DFT results

Cs<sub>2</sub>RbKH<sub>4</sub> in Cmmm, #65 was studied in hybrid DFT (HSE06), where its theoretical band gap equals 3.0 eV. Within PBEsol+D3, MgZnS2 in R3m (on the lattice of MgZnSe2) is found to have a theoretical band gap of 1.8 eV. cubic CdF<sub>2</sub> (ε_[111] = -2.25%, uniaxial) was studied in hybrid DFT (HSE06), where its theoretical band gap equals 5.2 eV. Experimentally, unstrained CdF2 (cubic fluorite, Fm-3m) has a band gap of 8.0 eV. Zr4Nb3 in I4/mmm (on the lattice of Ta4Nb3) was studied in DFT (r2SCAN), where its theoretical band gap equals 0.0 eV. Within hybrid DFT (HSE06), C15 NbCo<sub>2</sub> in Fd-3m, #227 (ε<sub>biax</sub> = +2% in the (001) plane) is found to have a theoretical band gap of 0.0 eV. Experimentally, unstrained NbCo2 (MgCu2 type, Fd-3m) has a band gap of 0 eV (a metal, no gap). Pb<sub>7</sub>Se<sub>6</sub>Te in R3m, #160 was studied in DFT-PBEsol, where its theoretical band gap equals 0.4 eV. Within evGW0@r2SCAN, half-Heusler TiPtGe ((110) plane strained biaxially by +3%, remaining dimensions unchanged) is found to have a theoretical band gap of 1.2 eV. Pt<sub>2</sub>B in P6<sub>3</sub>/mmc, #194 (sheared by +3.38% between the [0001] and [11-20] axes) was studied in DFT-PBEsol, where its theoretical band gap equals 0.0 eV. Within DFT-PBEsol, Mg<sub>2</sub>CdHgSe<sub>4</sub> in I-4, #82 is found to have a theoretical band gap of 1.1 eV. Cu<sub>4</sub>SnSiS<sub>6</sub> in Cm, #8 (ε<sub>biax</sub> = -2.4% in the (001) plane) was studied in hybrid DFT (HSE06), where its theoretical band gap equals 1.5 eV. Measurements on unstrained Cu2Sn0.5Si0.5S3 (alloy, Cc) find a band gap of 1.4 eV. MgPt<sub>2</sub>In in I4/mmm, #139 (ε<sub>biax</sub> = -3% in the (001) plane) was studied in LAK, where its theoretical band gap equals 0.0 eV. Within hybrid DFT (HSE06), Au2HPS4 in P1 is found to have a theoretical band gap of 3.1 eV. Within HSE06+D3, SeS in P1, #1 (ε<sub>biax</sub> = +1.5% in the (010) plane) is found to have a theoretical band gap of 2.6 eV. La<sub>2</sub>PtCu in Amm2, #38 (ε<sub>biax</sub> = -2.4% in the (100) plane) was studied in DFT (r2SCAN), where its theoretical band gap equals 0.0 eV. Cu<sub>2</sub>SnCl<sub>6</sub> in R3, #146 was studied in DD-r2SCANH, where its theoretical band gap equals 2.8 eV. Cu<sub>7</sub>P in Fm-3m, #225 was studied in rev-vdW-DF2, where its theoretical band gap equals 0.0 eV. Within DFT-PBEsol, CsK2Au3Br6 in C2/m is found to have a theoretical band gap of 3.2 eV. Within BEEF-vdW, AuSb in Cmcm is found to have a theoretical band gap of 0.0 eV. InAl<sub>3</sub>P<sub>3</sub>As in Amm2, #38 (at 2 GPa) was studied in hybrid DFT (HSE06), where its theoretical band gap equals 1.5 eV. Within DFT (r2SCAN), La<sub>2</sub>Co<sub>4</sub>AsP<sub>3</sub> in Amm2, #38 is found to have a theoretical band gap of 0.0 eV. Ag<sub>2</sub>HgGeSe<sub>3</sub>Te in Cm, #8 (at 4 GPa) was studied in MS-B86bl, where its theoretical band gap equals 0.0 eV. Nb<sub>3</sub>Mn in Cmmm, #65 was studied in HSE03, where its theoretical band gap equals 0.0 eV. Within hybrid DFT (HSE06), Sr<sub>2</sub>F<sub>2</sub>ClBr in P4mm, #99 is found to have a theoretical band gap of 6.9 eV. SrCaTi<sub>2</sub>N<sub>4</sub> in P4mm, #99 was studied in r2SCAN0, where its theoretical band gap equals 3.0 eV. Within DFT (LDA), ZnCN<sub>2</sub> in I-42d, #122 is found to have a theoretical band gap of 3.6 eV. Experimentally, ZnCN2 (I-42d) has a band gap of 4.32 eV (indirect gap). Within r2SCAN+D3(BJ)-ATM, Ba4YLu3O10 in C2 is found to have a theoretical band gap of 2.9 eV. Within SCAN+rVV10, BaRhO<sub>6</sub>I in P312, #149 is found to have a theoretical band gap of 1.9 eV. Within DFT-PBEsol, SnSi<sub>5</sub> in I-4m2, #119 (+3.6% [110] uniaxial strain, lateral dimensions fixed) (remark: doubtful: the gap is so narrow that the bands may be crossed or inverted) is found to have a theoretical band gap of 0.1 eV. Within DFT (r2SCAN), AuCdAs in P3m1 is found to have a theoretical band gap of 0.0 eV. Within DD-RSH-CAM, YSc<sub>2</sub>InN<sub>4</sub> in I4/mmm, #139 (+2% [110] uniaxial strain, lateral dimensions fixed) is found to have a theoretical band gap of 1.7 eV. Zn<sub>5</sub>InGe in P4/mmm, #123 (using the Au<sub>5</sub>InGe cell parameters) was studied in hybrid DFT (HSE06), where its theoretical band gap equals 0.0 eV. Within HSEsol, SrPdF<sub>6</sub> in Fm-3m, #225 (ε<sub>biax</sub> = +2% in the (001) plane) is found to have a theoretical band gap of 4.6 eV.